{"compound": "ZnS2C2O6F6", "space_group": "R-3", "method": "r2SCAN0", "computed band gap [eV]": 9.34}
{"compound": "SrAgGaGe2", "space_group": "I-4m2", "method": "HSE", "computed band gap [eV]": 0.00}
{"compound": "Ca2H2BrI", "space_group": "P4mm", "method": "HSEsol", "computed band gap [eV]": 4.45}
{"compound": "V2MoSi2", "space_group": "P4/mbm", "method": "optB86b-vdW", "computed band gap [eV]": 0.00}
{"compound": "SrRuTeO6", "space_group": "P312", "method": "mBJ", "computed band gap [eV]": 1.42}
{"compound": "W3Si4", "space_group": "I4/mmm", "system": "shear strain of +1.12% between the [110] and [001] directions", "method": "MS0", "computed band gap [eV]": 0.00}
{"compound": "W5Au", "space_group": "Cmmm", "system": "same cell size and shape as Ta5Au", "method": "HSE", "computed band gap [eV]": 0.00}
{"compound": "MgInNO", "space_group": "Pmc2_1", "method": "HSE", "computed band gap [eV]": 1.75}
{"compound": "Pt2Rh3Al5", "space_group": "P4/mmm", "method": "GGA-PBEsol", "computed band gap [eV]": 0.00}
{"compound": "Si2Se3S", "space_group": "C2", "method": "RS-DDH", "computed band gap [eV]": 3.64}
{"compound": "PbHg4Se4Te", "space_group": "I-4m2", "system": "same cell size and shape as CdHg4Se4Te", "method": "HISS", "computed band gap [eV]": 0.85}
{"compound": "GaAl3N4", "space_group": "P3m1", "system": "at 20 GPa", "lab value": "Al0.75Ga0.25N (alloy, wurtzite, P63mc): band gap = 5.25 eV (film, 300 K, deep-UV photoluminescence)", "method": "HSEsol", "computed band gap [eV]": 5.35}
{"compound": "hexagonal delafossite ScCuO2", "system": "shear strain of +3.38% between the [0001] and [11-20] directions", "lab value": "unstrained ScCuO2 (phase not stated): optical gap = 3.3 eV", "method": "sX-LDA", "computed band gap [eV]": 4.16}
{"compound": "HfHgS2", "space_group": "P3m1", "method": "GGA-PBEsol", "remark": "doubtful: the gap is so narrow that the bands may be crossed or inverted", "computed band gap [eV]": 0.03}
{"compound": "MgScY", "space_group": "I4mm", "method": "HSE", "computed band gap [eV]": 0.00}
{"compound": "ordered Mg0.5Zn0.5S", "space_group": "P3m1", "method": "TASK", "computed band gap [eV]": 4.17}
{"compound": "As2Se3", "space_group": "Pnma", "lab value": "As2Se3 (phase not stated): optical gap = 1.78 eV (single crystal, 298 K, photon energy where absorption coefficient is 100 cm-1)", "method": "MN15", "computed band gap [eV]": 2.31}
{"compound": "Pb2Ag2SeTeF2", "space_group": "P4mm", "method": "TASK", "computed band gap [eV]": 2.00}
{"compound": "NaK3ZrSe4", "space_group": "P-43m", "system": "same cell size and shape as NaAg3ZrSe4", "method": "HSE", "computed band gap [eV]": 2.52}
{"compound": "Ti3RuCd2", "space_group": "P4/mmm", "method": "r²SCAN", "computed band gap [eV]": 0.00}
{"compound": "Cu2SiSe3", "space_group": "Imm2", "method": "optB86b-vdW", "computed band gap [eV]": 0.00}
{"compound": "CaB2SiS6", "space_group": "P1", "method": "HSE", "computed band gap [eV]": 3.74}
{"compound": "InAl2P3", "space_group": "P3m1", "system": "+0.5% biaxial strain in the (0001) plane", "method": "revM06", "computed band gap [eV]": 3.31}
{"compound": "ordered Mg0.6Zn0.4O", "space_group": "R-3m", "system": "at p = 6 GPa", "method": "GW (G0W0@r2SCAN)", "computed band gap [eV]": 5.60}
{"compound": "VPd7", "space_group": "Fm-3m", "method": "r²SCAN", "computed band gap [eV]": 0.00}
{"compound": "Al5Ga3O12", "space_group": "P1", "method": "DD-r2SCANH", "computed band gap [eV]": 7.40}
{"compound": "Cs2AgCl7", "space_group": "I4/mmm", "method": "SCAN", "computed band gap [eV]": 1.10}
{"compound": "Mg6CdO7", "space_group": "R-3m", "system": "same cell size and shape as Mg6ZnO7", "method": "TASK", "computed band gap [eV]": 4.12}
{"compound": "GaAl2N3", "space_group": "I4/mmm", "system": "at p = 20 GPa", "lab value": "GaAl2N3 (alloy, P63mc): band gap = 4.87 eV (film, optical transmittance and reflectance)", "method": "GGA-PBEsol", "computed band gap [eV]": 3.07}
{"compound": "CuAu-ordered CuAlSe2", "space_group": "P-4m2", "system": "+1.6% uniaxial strain along [110], other dimensions held", "lab value": "unstrained CuAlSe2 (I-42d): band gap = 2.74 eV (single crystal, 77 K, photoreflectance A exciton)", "method": "HSE06+D3", "computed band gap [eV]": 2.06}
{"compound": "MgTl2SiTe4", "space_group": "I-42m", "method": "r2SCAN0", "computed band gap [eV]": 2.01}
{"compound": "MgHgSiGeAs4", "space_group": "I-4", "method": "MN12-SX", "computed band gap [eV]": 0.99}